Calculated properties

| Compound | Symmetry | Case | experiment | Functional | Remark | Result |
|---|---|---|---|---|---|---|
| MgGeO3 ilmenite | - | -0.5% uniaxial strain along [0001] | unstrained MgGeO3 (Pbca): optical gap = 5.68 eV (polycrystal, 295 K, diffuse reflectance) | PBEsol | - | theoretical Eg 3.93 eV |
| Al7P2BiSb4 | R3m | - | - | r²SCAN | - | D_calc 4.142 g/cc; nearest-neighbor distance averaged over all atoms 2.549 angstrom; lattice parameter a 4.243 angstrom; cell parameter along the c axis 73.03 angstrom; average distance from the Bi site to its 4 nearest neighbors 2.681 angstrom |
| Ti6C3S2 | C2/m | - | - | r²SCAN | - | minimum first-shell distance around C 2.088 angstrom; longest C–neighbour distance in the first coordination sphere 2.168 angstrom |
| NiAgSn6 | P-3 | - | - | r²SCAN | - | D_calc 7.574 g/cc; nearest-neighbor distance averaged over all atoms 2.649 angstrom; lattice parameter a 6.528 angstrom; cell parameter along the c axis 15.66 angstrom |
| Re2S2SeTe | - | two-dimensional crystal | - | HSEsol | - | theoretical Eg 0.00 eV |
| TiCoNi2Ge2 | P4mm, No. 99 | - | - | HSE06 | - | V/N 13.7 A^3/atom |
| Bi2WO6 | Aea2, No. 41 | -1% biaxial strain in the (100) plane | - | r²SCAN | - | mh* (harmonic average over directions) 4.389 mₑ; elastic strain energy 1.191 meV atom⁻¹; direction-averaged in-plane stress σip (positive for tension) -1.372 GPa |
| PuPd2Si2 | I4/mmm, No. 139 | +1.6% biaxial strain in the (110) plane | - | PBEsol | - | lattice parameter a 4.013 angstrom; cell parameter along the c axis 10.41 angstrom; D_calc 10.17 g/cc; nearest-neighbor distance averaged over all atoms 2.531 angstrom; minimum first-shell distance around Si 2.355 angstrom; longest Si–neighbour distance in the first coordination sphere 2.461 angstrom |
| Zr6In2N | P4/mmm, No. 123 | - | - | LAK | - | electronic density of states near the Fermi level (within about 0.2 eV) 0.905 states/eV per atom |
| Ir3Au | I4/mmm, No. 139 | - | - | r²SCAN | - | electronic density of states near the Fermi level (within about 0.2 eV) 1.048 states/eV per atom |
| BaEuCu2Se2F2 | P4mm, No. 99 | +1% biaxial strain in the (001) plane | - | r²SCAN | - | largest single-site spin moment (m_max) 6.567 μ_B |
| Ti2Mo2CN | Imm2, No. 44 | -1.5% biaxial strain in the (100) plane | - | SCAN | - | electronic density of states near the Fermi level (within about 0.2 eV) 0.867 states/eV per atom |
| fcc Ar | Fm-3m, No. 225 | - | electron mass = 0.5 m_e (solid, from Wannier series of Xe impurity, impurity exciton spectra) | LDA | - | electron effective mass m* 0.50 mₑ |
| Mg2Cd6S7Se | P3m1, No. 156 | - | - | SevenNet-0 (machine-learned potential) | - | heat of formation -0.82 eV per atom |
| Sr5Te4Se | C2/m | - | - | r²SCAN | doubtful | electron effective mass m* 0.37 mₑ |
| Pb3Be3S2Se4 | Cm, No. 8 | -1.5% uniaxial strain along [010] | - | PBEsol | doubtful | electron effective mass m* 0.82 mₑ |
| WIr2Co | I4/mmm | - | - | rVV10+SOC | doubtful: it includes the strain energy of another functional's geometry | total-energy difference E − E_Amm2 26.22 meV atom⁻¹ |
| corundum-type Mg4Ta2O9 | P-3c1 | +1.5% biaxial strain in the (0001) plane | - | r²SCAN | - | elastic strain energy 5.118 meV atom⁻¹; direction-averaged in-plane stress σip (positive for tension) 5.335 GPa |
| W2NbAl5 | I4/mmm, No. 139 | on the lattice of Ti2NbAl5 | - | PBEsol | - | second-order elastic constant C33 232.6 GPa; second-order elastic constant C44 98.21 GPa; Voigt-Reuss-Hill Poisson ratio ν_VRH 0.333 |
| FeF4 | I-42m, No. 121 | - | - | HSE06+D3(BJ) | - | net magnetic moment μ 0.80 μ_B/atom |
| NbCo4Al5 | P4/mmm, No. 123 | - | - | OFR2 | - | electronic density of states near the Fermi level (within about 0.2 eV) 0.502 states/eV per atom |
| Al2SeSCl2 | Pm, No. 6 | +1.2% uniaxial strain along [010] | - | TASK | doubtful | electron effective mass m* 0.46 mₑ |
| CuAgP2N4 | I-4, No. 82 | - | - | MACE-MPA-0 (machine-learned potential) | - | V/N 10.4 A^3/atom |
| Hf2Zr2S5Te3 | Pm, No. 6 | - | - | HSE06+D3(BJ) | doubtful: it includes the strain energy of another functional's geometry | heat of formation -1.50 eV per atom |
| Ca4Zr3O10 | I4/mmm, No. 139 | - | - | HSE06 | - | theoretical Eg 4.72 eV |
| Sn2Se3 | R-3m | - | - | r²SCAN+rVV10 | - | V/N 26.0 A^3/atom |
| K2CuAuCl6 | I4/mmm, No. 139 | +1.5% biaxial strain in the (001) plane, other dimensions held | - | PBEsol | - | theoretical Eg 0.15 eV |
| IrCr2SbO8 | Cmmm, No. 65 | - | - | LDA | - | electronic density of states near the Fermi level (within about 0.4 eV) 0.290 states/eV per atom; DOS spin polarization near EF 66.53 %; largest single-site spin moment (m_max) 2.298 μ_B |
| BeZnSnGeP4 | Ama2, No. 40 | - | - | vdW-DF2 | doubtful: it includes the strain energy of another functional's geometry | heat of formation -0.17 eV per atom |
| LaYFe2CGe2 | Cm, No. 8 | - | - | PET-OMat-S (machine-learned potential) | - | softest optical mode frequency at q = 0 (negative if unstable) 100.5 cm^-1 |
| Ti2TaVGe2 | Immm, No. 71 | - | - | MACE-MPA-0 (machine-learned potential) | - | bulk modulus B 149 GPa |
| Fe2Co5 | Immm, No. 71 | - | - | PBEsol | - | theoretical Eg 0.00 eV |